Computed values

1. LiCuPO4 [P2_1/c, No. 14]: DFT-HSE06 E_form -2.0 eV/atom
2. Sc2MoO5 [P4/m, No. 83]: DFT-r2SCAN E_form -3.1 eV/atom
3. FeB-type YPt: DFT-r2SCAN E_form -1.4 eV/atom [observed: formation enthalpy = -208 kJ/mol (powder, direct synthesis calorimetry at 1473 K)]
4. SrMg5Ge3 [Pnma]: DFT-r2SCAN E_form -0.4 eV/atom
5. CdMn2UO6 [R3, No. 146]: r²SCAN+U E_form -2.4 eV/atom
6. Nb2SiO5 [P-1]: r²SCAN+rVV10 E_form -2.8 eV/atom
7. LaMnRhO4 [P-1, No. 2]: r²SCAN+U E_form -2.3 eV/atom
8. LaMg3As3 [Pnnm]: r²SCAN+rVV10 E_form -1.1 eV/atom
9. Ba3YN3 [P2_1/c, No. 14]: r²SCAN+rVV10 E_form -1.0 eV/atom
10. Pd2InF7 [P2/m, No. 10]: DFT-r2SCAN E_form -1.9 eV/atom
11. InV3O8 [C2, No. 5]: r²SCAN+U E_form -2.3 eV/atom
12. CoGa2Se3 [P-3m1, No. 164]: r²SCAN+rVV10 E_form -0.5 eV/atom